First-principles data

HgMg2SeTe2 (#119)
functional: DFT-PBEsol
cell volume per atom: 31.2 Å3/atom

strontium zinc antimonide SrZn2Sb2 (#164)
functional: PET-OMAD-S (machine-learned potential)
cell volume per atom: 26.3 Å3/atom
experimental value: volume = 27.06 Å³/atom (diffraction)

loellingite FeAs2, at 20 GPa
functional: GW (G0W0 from PBEsol)
theoretical min. direct gap: 0.773 eV

B2 MgAu (#221)
functional: DFT-PBEsol
cell volume per atom: 17.2 Å3/atom
experimental value: volume = 17.31 Å³/atom (diffraction)

Sn2GeSi (P-4m2)
functional: DFT (LDA)
lowest optical phonon frequency at Γ (imaginary shown as negative): 62.05 cm^-1

CrW (Pm-3m)
functional: DFT-PBE
cell volume per atom: 13.8 Å3/atom

CoNi3Al4 (Im-3m)
functional: DFT-PBEsol
DOS within ~0.4 eV of E_F: 0.523 states/eV per atom
near-E_F spin polarization: -10.31 %
alloy formation enthalpy from the Pm-3m parent compounds NiAl and CoAl: 16.08 meV atom⁻¹

VMoC (I-4m2)
functional: PET-MAD-S 1.6 (machine-learned potential)
lowest optical phonon frequency at Γ (imaginary shown as negative): 143.7 cm^-1

aluminum hydride AlH3 (#167)
functional: PET-OMAD-S (machine-learned potential)
C44: 14.87 GPa
ν_VRH: 0.237
polycrystalline longitudinal elastic wave velocity v_l: 6.392 km/s
v_t (polycrystal): 3.755 km/s
Debye temperature Θ_D from the average sound velocity: 618.5 K

fcc Zr
functional: DFT-r2SCAN
DOS within ~0.2 eV of E_F: 1.408 states/eV per atom
⟨v_F⟩: 5.010 10⁵ m/s

gallium yttrium nitride GaYN2 (#115)
functional: TPSS
electron band mass: 0.20 m_e

zinc-blende BP (#216), at 20 GPa
functional: GFN1-xTB (tight binding)
cell volume per atom: 10.8 Å3/atom
experimental value: BP (F-43m) at ambient pressure: volume = 11.77 Å³/atom (diffraction)

LaSe (Fm-3m), on the lattice of LaTe
functional: DFT-PBEsol
average nearest-neighbor distance ⟨d_NN⟩: 3.195 Å
average of the 6 shortest interatomic distances from the Se site: 3.195 Å

Nb4CN3 (#123)
functional: WC
enthalpy of formation: -1.05 eV per atom

zinc-blende CdTe (F-43m), at 4.5 GPa
functional: LAK
theoretical E_gap: 1.47 eV
experimental value: CdTe (F-43m) at ambient pressure: band gap = 1.45 eV (298 K)

lanthanum lutetium vanadium oxide LaLuV2O8 (#119)
functional: DFT-r2SCAN
remark: doubtful: it includes the strain energy of another functional's geometry
enthalpy of formation: -3.25 eV per atom

ilmenite-type MgGeO3 (#148), at 8 GPa
functional: PET-OMAD-S (machine-learned potential)
G_Hill: 106.3 GPa
aggregate Young's modulus Y (VRH): 272.8 GPa
C11: 394.1 GPa
C12: 163.5 GPa
C13: 121.2 GPa
C33: 310.4 GPa

L12 Ag3Mg
functional: DFT-r2SCAN
cell volume per atom: 17.5 Å3/atom
experimental value: volume = 17.34 Å³/atom (diffraction)

zinc-blende GaSb (#216), -3% uniaxial strain parallel to [001]
functional: DFT-PBEsol
Debye temperature Θ_D from the average sound velocity: 254.3 K
experimental value: unstrained GaSb (F-43m): Debye temperature = 266 K

cubic BAs, (110) plane strained biaxially by +2.4%
functional: DFT (LDA)
cell volume per atom: 13.8 Å3/atom
experimental value: unstrained BAs (F-43m): volume = 13.63 Å³/atom (diffraction)

CsLuS2 (R-3m)
functional: DFT-r2SCAN
electron band mass: 0.45 m_e

B2AlPSb2 (#119)
functional: DFT-PBEsol
bulk modulus: 89 GPa

Mg-Tl-Ag compound Mg4TlAg3 (#229)
functional: RPBE
DOS within ~0.4 eV of E_F: 0.291 states/eV per atom
G_Hill: 20.65 GPa
aggregate Young's modulus Y (VRH): 54.41 GPa
ω_max(Γ) of the simulation cell: 261.7 cm^-1
alloy formation enthalpy from the Pm-3m parent compounds MgTl and MgAg: 34.07 meV atom⁻¹
ν_VRH: 0.317

beryllium zinc sulfide BeZnS2 (#160)
functional: DFT-PBEsol
C33: 179.0 GPa
C44: 40.44 GPa
ν_VRH: 0.278
polycrystalline longitudinal elastic wave velocity v_l: 6.514 km/s
v_t (polycrystal): 3.614 km/s
Debye temperature Θ_D from the average sound velocity: 469.1 K

HfTaNb2C4 (P4/mmm)
functional: MACE-MPA-0 (machine-learned potential)
C44: 173.7 GPa
ν_VRH: 0.241
polycrystalline longitudinal elastic wave velocity v_l: 7.532 km/s
v_t (polycrystal): 4.399 km/s
Debye temperature Θ_D from the average sound velocity: 641.3 K

tetragonal CsO2, (110) plane strained biaxially by +3%
functional: CHGNet 0.3.0 (machine-learned potential)
ΔE vs. the undeformed cell: 4.401 meV atom⁻¹
half-trace of the in-plane stress tensor (compression negative): 0.756 GPa

Mo-Ir compound Mo3Ir (#187)
functional: DFT-PBEsol
cell volume per atom: 15.1 Å3/atom

Sb2GaP2As (#119)
functional: DFT-PBEsol
enthalpy of formation: 0.15 eV per atom

Sr4Cl7F (#215)
functional: DFT-PBEsol
cell volume per atom: 26.3 Å3/atom

Ag-Cd compound AgCd (#221), +2.4% uniaxial strain parallel to [111]
functional: DFT-r2SCAN
in-plane ρλ product: 9.073 10⁻¹⁶ Ω m²
out-of-plane (c-axis) ρλ product: 8.914 10⁻¹⁶ Ω m²
uniaxial normal stress (compression negative): 1.790 GPa

rubidium potassium hydride RbK3H4 (#221)
functional: DFT-PBEsol
polycrystalline longitudinal elastic wave velocity v_l: 3.894 km/s
v_t (polycrystal): 2.378 km/s
Debye temperature Θ_D from the average sound velocity: 274.4 K

potassium sodium fluoride KNaF2 (#123)
functional: DFT-PBEsol
theoretical E_gap: 5.56 eV